{"formula": "AlCuNiPd", "sg": "No. 119", "xc": "rMS-RPBEl", "formation energy [eV/atom]": -0.51}
{"formula": "VCu₂S₄", "sg": "No. 111", "xc": "optB88-vdW", "bulk modulus [GPa]": 28}
{"formula": "KNaAg2Se2", "sg": "P-3m1", "xc": "GGA-PBEsol", "lowest optical phonon at the zone centre (negative if imaginary) [cm⁻¹]": 45.89}
{"formula": "GaPdSc", "sg": "No. 63", "xc": "GGA-PBEsol", "formation energy [eV/atom]": -0.83}
{"formula": "HgCd₂MgTe₄", "sg": "No. 111", "case": "at 1 GPa", "xc": "DFT-LDA", "lowest optical phonon at the zone centre (negative if imaginary) [cm⁻¹]": 18.52}
{"formula": "Mg2CdHgSe4", "sg": "I-4", "xc": "HISS+SOC", "calculated band gap [eV]": 2.35}
{"formula": "Au₂Mn", "sg": "No. 139", "xc": "r²SCAN+SOC", "density of states within about 0.2 eV of the Fermi level [states/eV per atom]": 0.315, "largest spin moment on one atom [μB]": 4.103, "largest orbital moment on one atom, in size [μB]": 0.011, "measured": "ordered moment 3.5 μB (for Mn)"}
{"formula": "Ga₂Co₂LaB", "sg": "No. 123", "xc": "OFR2", "density of states within about 0.2 eV of the Fermi level [states/eV per atom]": 0.464, "spin polarisation near the Fermi level [%]": 39.42, "largest spin moment on one atom [μB]": 0.757}
{"formula": "LiRhIn2", "sg": "Fm-3m", "xc": "r²SCAN+SOC", "density of states within about 0.2 eV of the Fermi level [states/eV per atom]": 0.352, "mean Fermi velocity [10⁵ m/s]": 9.360}
{"formula": "CaPdCu2", "sg": "R3m", "xc": "r²SCAN+rVV10", "density of states within about 0.2 eV of the Fermi level [states/eV per atom]": 0.354, "mean Fermi velocity [10⁵ m/s]": 7.381}
{"formula": "CrO", "sg": "P42/mmc", "xc": "PBEsol+SOC", "remark": "not the ground state", "net magnetic moment [μB/atom]": 1.55}
{"formula": "SrCaAu2Zn", "sg": "Imm2", "case": "-1% uniaxial strain along [001]", "xc": "r²SCAN+SOC", "calculated band gap [eV]": 0.00}
{"formula": "Ag₃Zr₆TiHf₂", "sg": "No. 65", "case": "+1.5% biaxial strain in the (001) plane", "xc": "r²SCAN", "longest distance from Ti to its first shell of neighbours [Å]": 3.178, "strain normal to the (001) plane [%]": -1.944}
{"formula": "SnAuAs", "sg": "No. 160", "xc": "GGA-PBEsol", "elastic constant C13 [GPa]": 34.59, "elastic constant C33 [GPa]": 230.6, "elastic constant C44 [GPa]": 6.25, "Poisson's ratio (Hill average)": 0.338}
{"formula": "AlIn₃Sb₃As", "sg": "No. 8", "case": "-1.5% uniaxial strain along [100]", "xc": "r²SCAN", "calculated smallest direct gap [eV]": 0.386}
{"formula": "Al₄GaSb₅", "sg": "No. 119", "xc": "MACE-MPA-0 (machine-learned potential)", "elastic constant C44 [GPa]": 33.38, "Poisson's ratio (Hill average)": 0.293, "Vickers hardness (empirical estimate) [GPa]": 3.828, "longitudinal speed of sound in a polycrystal [km/s]": 4.452, "transverse speed of sound in a polycrystal [km/s]": 2.408, "elastic Debye temperature [K]": 257.9}